DFT results

Q: What does GGA-PBEsol give for InBSb2 (P3m1)?
A: The density of electronic states g(E) within roughly 0.2 eV on either side of the Fermi level is 0.247 states/eV per atom and the mean carrier speed at the Fermi energy is 5.102 10⁵ m/s.

In the lab, FeO (Fm-3m) shows an ordered moment of 4.03 μB (for Fe, for the composition Fe₀.₉₉O, at 8 K, by neutron diffraction, on a powder).
Q: What does WC give for ferrous oxide (Fm-3m) (under biaxial strain of +1.6% in the (111) plane)?
A: The density of electronic states g(E) within roughly 0.2 eV on either side of the Fermi level is 0.650 states/eV per atom, the mean carrier speed at the Fermi energy is 2.989 10⁵ m/s, the near-E_F spin polarization is -91.83 % and the maximum atom-resolved spin moment is 3.574 Bohr magnetons.

Task: estimate the BLYP result for Ca3Ga (Fm-3m) (at 2 GPa).
Answer: density of electronic states g(E) within roughly 0.2 eV on either side of the Fermi level 0.725 states/eV per atom and mean carrier speed at the Fermi energy 3.542 10⁵ m/s

Task: estimate the LDA result for corundum-type titanium sesquioxide (R-3c) (remark: doubtful).
Answer: density of electronic states g(E) within roughly 0.2 eV on either side of the Fermi level 0.429 states/eV per atom

Q: What does GGA-PBE give for δ-WN (P-6m2) (on the lattice of WC)?
A: The density of electronic states g(E) within roughly 0.2 eV on either side of the Fermi level is 0.519 states/eV per atom, the mean carrier speed at the Fermi energy is 6.855 10⁵ m/s, the ħω_p (directional average) is 7.889 eV, the in-plane Drude plasma frequency is 7.560 eV, the free-carrier plasma energy in the c direction is 8.510 eV and the direction-averaged resistivity scaling figure of merit (ρ_0λ) is 5.637 10⁻¹⁶ Ω m².

Task: estimate the GGA-PBE result for WVSeTe3 (P3m1) (same cell size and shape as WMoSeTe3) (remark: doubtful).
Answer: density of electronic states g(E) within roughly 0.2 eV on either side of the Fermi level 0.285 states/eV per atom and near-E_F spin polarization -39.56 %

Q: What does r²SCAN give for CoFe2 (Fmmm)?
A: The density of electronic states g(E) within roughly 0.2 eV on either side of the Fermi level is 0.429 states/eV per atom, the mean carrier speed at the Fermi energy is 5.352 10⁵ m/s, the near-E_F spin polarization is -41.14 % and the maximum atom-resolved spin moment is 2.762 Bohr magnetons.

Task: estimate the GGA-PBE result for Cu7In3 (C2) (-1% uniaxial strain along [010]).
Answer: density of electronic states g(E) within roughly 0.2 eV on either side of the Fermi level 0.265 states/eV per atom and energy difference ΔE with respect to the unstrained lattice 0.652 meV/atom

Q: What does GGA-PBEsol give for Si3CGe2 (P3m1) (-4.5% biaxial strain in the (0001) plane)?
A: The density of electronic states g(E) within roughly 0.2 eV on either side of the Fermi level is 0.251 states/eV per atom, the energy difference ΔE with respect to the unstrained lattice is 38.35 meV/atom and the ⟨σ_∥⟩ (tension positive) is -6.845 GPa.

Q: What does GGA-PBEsol give for MnFePd3Ni3 (P2/m)?
A: The density of electronic states g(E) within roughly 0.2 eV on either side of the Fermi level is 0.694 states/eV per atom, the near-E_F spin polarization is -44.61 % and the maximum atom-resolved spin moment is 3.558 Bohr magnetons.

Task: estimate the GGA-PBE result for Hf2Mo2C3 (R3m).
Answer: density of electronic states g(E) within roughly 0.2 eV on either side of the Fermi level 0.558 states/eV per atom

Q: What does GGA-PBE give for VSiC2 (P63mc) (same cell size and shape as TaSiC2)?
A: The density of electronic states g(E) within roughly 0.2 eV on either side of the Fermi level is 0.589 states/eV per atom.

Q: What does WC give for TiNiSi2 (P4/mmm)?
A: The density of electronic states g(E) within roughly 0.2 eV on either side of the Fermi level is 0.467 states/eV per atom.

Task: estimate the r²SCAN result for Ir2Pt2GeSi3 (Pm).
Answer: density of electronic states g(E) within roughly 0.2 eV on either side of the Fermi level 0.129 states/eV per atom

Task: estimate the RPBE result for Ni2AgSn2 (P3m1).
Answer: density of electronic states g(E) within roughly 0.2 eV on either side of the Fermi level 0.391 states/eV per atom

Q: What does r2SCAN+rVV10 give for costibite CoSbS (Pmn21) (at 5 GPa) (remark: doubtful)?
A: The density of electronic states g(E) within roughly 0.2 eV on either side of the Fermi level is 0.084 states/eV per atom.

Task: estimate the GGA-PBE result for Ru (Im-3m).
Answer: density of electronic states g(E) within roughly 0.2 eV on either side of the Fermi level 2.024 states/eV per atom and mean carrier speed at the Fermi energy 3.599 10⁵ m/s

Q: What does r²SCAN give for L12 PdPt3?
A: The density of electronic states g(E) within roughly 0.2 eV on either side of the Fermi level is 1.691 states/eV per atom.

Q: What does r²SCAN give for CoCu2Ni (P3m1)?
A: The density of electronic states g(E) within roughly 0.2 eV on either side of the Fermi level is 0.687 states/eV per atom, the mean carrier speed at the Fermi energy is 4.146 10⁵ m/s, the near-E_F spin polarization is -57.68 % and the maximum atom-resolved spin moment is 1.908 Bohr magnetons.

Task: estimate the r²SCAN result for Nb2CN (P4/nmm) (-1.6% uniaxial strain along [001]).
Answer: density of electronic states g(E) within roughly 0.2 eV on either side of the Fermi level 0.404 states/eV per atom and uniaxial stress (tension positive) -10.68 GPa

Q: What does r²SCAN give for WO2 (I41/amd)?
A: The density of electronic states g(E) within roughly 0.2 eV on either side of the Fermi level is 0.280 states/eV per atom.

Q: What does GGA-PBEsol give for Si5C4Ge (I-4m2) (under uniaxial strain of +1% in the [001] direction) (remark: doubtful: the k-mesh, or the interpolation on it, may be too coarse)?
A: The density of electronic states g(E) within roughly 0.2 eV on either side of the Fermi level is 0.134 states/eV per atom.

Task: estimate the GGA-PBE result for TiTaGe2Si2 (F222) (+4.5% shear strain between [010] and [001]).
Answer: density of electronic states g(E) within roughly 0.2 eV on either side of the Fermi level 0.292 states/eV per atom, energy difference ΔE with respect to the unstrained lattice 7.948 meV/atom and shear component of the stress tensor 3.639 GPa

Task: estimate the WC result for C54-titanium disilicide (pressurized to 6 GPa).
Answer: density of electronic states g(E) within roughly 0.2 eV on either side of the Fermi level 0.353 states/eV per atom